Calculated properties

formula & symmetry & system & method & remark & result & expt. \\
\hline
MoTaAs$_{3}$ & C2/m, monoclinic & - & PET-MAD-S 1.6 (machine-learned potential) & - & VRH shear modulus G 72.13 GPa; Hill Young's modulus E$_{H}$ 176.9 GPa & - \\
NaLiAu2Ge2 & Imm2 & - & DFT (r2SCAN) & - & volume per atom 18.9 Å³/atom & - \\
Pb3SSe2 & Immm & +1.2% biaxial strain in the (001) plane & DFT (PBE) & - & computed minimum vertical band gap 0.485 eV & - \\
SbAlSeTe2 & R3m & - & DFT (LDA) & - & volume per atom 26.7 Å³/atom & - \\
Ba$_{2}$BiNbO$_{6}$ & P4/mmm, tetragonal & at p = 4.5 GPa & WC & - & volume per atom 15.3 Å³/atom & - \\
ordered Ge$_{0.375}$Si$_{0.625}$ & Cm, monoclinic & +1.5% [100] uniaxial strain, lateral dimensions fixed & Tersoff (force field) & - & E$_{strain}$ 2.552 meV/atom; tension-positive uniaxial stress 2.581 GPa & - \\
KCl & Fm-3m & on the lattice of RbCl & DFT (LDA) & - & static dielectric constant 6.7 & unstrained KCl (NaCl structure, Fm-3m): static permittivity = 4.8 (294 K, at 1 MHz) \\
CoPdCu & P$\bar{3}$m1, trigonal & biaxial ε$_{∥}$ = +0.75%, (0001) plane & PW91 & - & net magnetic moment μ 0.64 μB per atom & - \\
Sc$_{2}$AlN$_{3}$ & I4/mmm, tetragonal & +1% strain applied along the [110] axis & SevenNet-0+D3(BJ) (machine-learned potential) & without LO-TO splitting & highest Γ-point phonon frequency 721 cm^-1 & - \\
rock salt lithium chloride & Fm$\bar{3}$m, cubic & +2% [111] uniaxial strain, lateral dimensions fixed & hybrid DFT (HSE06) & - & computed energy band gap 7.47 eV & unstrained LiCl (Fm-3m): band gap = 9.5 eV (approximate, exciton absorption not clearly separated, optical absorption) \\
WMo3S8 & Pmm2 & -1.2% biaxial strain in the (010) plane & HSE06@PBE & - & computed energy band gap 1.29 eV & - \\
HfSiC$_{2}$ & R3m, rhombohedral & - & PET-OMat-S (machine-learned potential) & - & E$_{f}$ -0.03 eV atom⁻¹ & - \\
WAl & Cmmm, orthorhombic & - & DFT (PBEsol) & - & volume per atom 15.1 Å³/atom & - \\
C & Fd-3m & -0.5% biaxial strain in the (001) plane & DFT (PBE) & - & conduction-band effective mass 0.40 m_0 & unstrained C (diamond, Fd-3m): electron mass = 0.386 m_e (single crystal, conductivity, time-resolved cyclotron resonance) \\
SiZr2NbO8 & P-4m2 & - & DFT (PBE) & - & computed energy band gap 0.00 eV & - \\
antiperovskite Mn$_{3}$PdN & - & magnetic moments reversed on every other (111) plane & DFT (PBE) & doubtful & volume per atom 11.9 Å³/atom & Mn3PdN (Pm-3m): volume = 12.60 Å³/atom (diffraction) \\